First-principles data

WGe (P4/nmm) | DFT (PBEsol) | volume per atom: 15.0 Å³/atom
TiGeO<sub>4</sub> (I-4m2), (110) in-plane biaxial strain of -3.6% | HISS | calculated band gap E<sub>g</sub>: 4.84 eV
MoOBr<sub>2</sub>I<sub>2</sub> (C2/m) | vdW-DF-cx | formation energy from the elements: -1.06 eV/atom
Li<sub>2</sub>AgBiS<sub>4</sub> (I-42m) | MACE-MPA-0 (machine-learned potential) | lowest Γ-point phonon frequency excluding acoustic modes (imaginary reported as negative): 58.30 1/cm
In<sub>7</sub>As<sub>3</sub>Sb<sub>4</sub> (R3m) | r2SCAN meta-GGA | volume per atom: 32.3 Å³/atom
Ag6Au2TeSe3 (R3) | HSE06 hybrid DFT | volume per atom: 23.4 Å³/atom
TiRh<sub>2</sub>In (P4/mmm) | DFT (PBEsol) (remark: without LO-TO splitting) | highest phonon wavenumber at q = 0 (without LO–TO splitting): 271 1/cm
GaAl2P3 (Imm2) | PET-OMAD-S (machine-learned potential) (remark: without LO-TO splitting) | highest phonon wavenumber at q = 0 (without LO–TO splitting): 433 1/cm
1T-TiTe<sub>2</sub> | r²SCAN+D3(BJ) | calculated band gap E<sub>g</sub>: 0.00 eV; vs experiment: band gap = 0 eV (metallic, no gap)
ZnGePAs (Cm) | r²SCAN+SOC | electronic DOS in a window of about ±0.4 eV centered on the Fermi energy: 0.069 states/eV per atom
AgNa<sub>2</sub>BiBr<sub>6</sub> (R3), constrained to the KNa<sub>2</sub>BiBr<sub>6</sub> lattice | r2SCAN meta-GGA | calculated direct gap E<sub>g</sub>,dir: 3.077 eV
L12 Fe<sub>3</sub>Pt, (110) in-plane biaxial strain of +2.4% | r2SCAN meta-GGA | magnetic moment per atom: 2.34 μ_B/atom; vs experiment: unstrained Fe3Pt (Cu3Au (L1_2) type, ordered, Pm-3m): saturation moment per atom = 2.2 μB (extrapolated to 0 K, magnetization)